Calculated properties

With optB88-vdW, we obtain for beta-MoB (Cmcm) a mean atomic volume of 10.5 A^3/atom. When MoB (I41/amd) is measured, the volume is 10.23 Å³/atom (diffraction).
With PET-OMat-S (machine-learned potential), we obtain for La3CuN (P4/mmm, tetragonal) a mean atomic volume of 23.6 A^3/atom.
Calculations on Al2NP (Pmc21, orthorhombic) (biaxially strained by -1% in the (010) plane) with r2SCAN yield a mean atomic volume of 14.5 A^3/atom.
With HSE06+D3(BJ), we obtain for Sc3InO4Cl2Br2 (Fmm2, orthorhombic) a mean atomic volume of 19.1 A^3/atom.
With PBEsol, we obtain for NaGdSe2 (R-3m, rhombohedral) a mean atomic volume of 25.4 A^3/atom.
With HISS+SOC, we obtain for cubic antiperovskite Sr3PbO (biaxially strained by -2% in the (110) plane) a mean atomic volume of 26.2 A^3/atom. When unstrained Sr3PbO (Pm-3m) is measured, the volume is 27.32 Å³/atom (diffraction).
Calculations on Y2LuAlO (P4/mmm, tetragonal) (P = 15 GPa) with MS0 yield a mean atomic volume of 18.0 A^3/atom.
Calculations on VRu2Zn (P4/mmm, tetragonal) (P = 4 GPa) with r2SCAN yield a mean atomic volume of 13.1 A^3/atom.
With PBEsol, we obtain for Y3Ga (P4/mmm, tetragonal) a mean atomic volume of 26.7 A^3/atom.
With rVV10, we obtain for Al4Te4BrClI2 (P1) a mean atomic volume of 35.1 A^3/atom.
With PBEsol, we obtain for HfPtPd2 (P4/mmm, tetragonal) a mean atomic volume of 15.5 A^3/atom.
With PBEsol, we obtain for Hf4N (Cmmm) a mean atomic volume of 18.1 A^3/atom.